Computed values

Nd2SbTe (space group P4/mmm) was studied in r²SCAN+rVV10, where its volume equals 32 Å3/atom. Within DFT (r2SCAN), Ni2Ho2LiB6 (space group Cmmm) is found to have a volume of 11 Å3/atom. Within DFT (r2SCAN), AgNaO (space group I4/mmm) is found to have a volume of 17 Å3/atom. Experimentally, AgNaO (I4/mmm) has a volume of 17.43 Å³/atom (diffraction). AgBiF4 (space group I41/amd) was studied in r²SCAN+rVV10, where its volume equals 15 Å3/atom. Within DFT (r2SCAN), SnLa (space group Cmcm) is found to have a volume of 32 Å3/atom. LiSbTe2 (space group R-3m) was studied in r²SCAN+rVV10, where its volume equals 28 Å3/atom. CaCr2As2 (space group I4/mmm) was studied in DFT (r2SCAN), where its volume equals 19 Å3/atom. Within DFT (PBEsol), Sr2GaSi3 (space group P3m1) is found to have a volume of 23 Å3/atom. Within DFT (r2SCAN), TiY2GeO7 (space group Cm) is found to have a volume of 14 Å3/atom. Sc2CuC (space group P63/mmc) was studied in DFT (PBE), where its volume equals 16 Å3/atom. ThTe3 (space group P21/m) was studied in optB88-vdW, where its volume equals 36 Å3/atom. RuTiGe (space group Ima2) was studied in DFT (r2SCAN), where its volume equals 15 Å3/atom. Within r²SCAN+D4, hafnium triiodide (space group P63/mcm) is found to have a volume of 38 Å3/atom. hafnium oxide (space group Pmn21) was studied in DFT-LDA, where its volume equals 11 Å3/atom. In the lab, HfO2 (P21/c) shows a volume of 11.53 Å³/atom (diffraction). Within DFT (r2SCAN), Cs4K2Pd3C6 (space group P31m) is found to have a volume of 28 Å3/atom. Ga3PtSc2 (space group P3m1) was studied in DFT (r2SCAN), where its volume equals 18 Å3/atom. YHgTlPb (space group Pmmm) was studied in DFT (r2SCAN), where its volume equals 26 Å3/atom. NaCa2ReO6 (space group R-3) was studied in DFT (r2SCAN), where its volume equals 13 Å3/atom. YSr2N2 (space group R-3m) was studied in DFT (PBEsol), where its volume equals 22 Å3/atom. Cd2Th (space group P6/mmm) was studied in DFT (r2SCAN), where its volume equals 25 Å3/atom. Within DFT (r2SCAN), K4ZnO4 (space group C2/m) is found to have a volume of 19 Å3/atom. Within DFT (r2SCAN), magnesite (magnesium carbonate) is found to have a volume of 9 Å3/atom. Experimentally, it has a volume of 9.32 Å³/atom (diffraction). Nb2Hg2O7 (space group P41212) was studied in DFT (r2SCAN), where its volume equals 13 Å3/atom. Within hybrid DFT (HSE06), BeCN2 (space group I-4m2) is found to have a volume of 9 Å3/atom.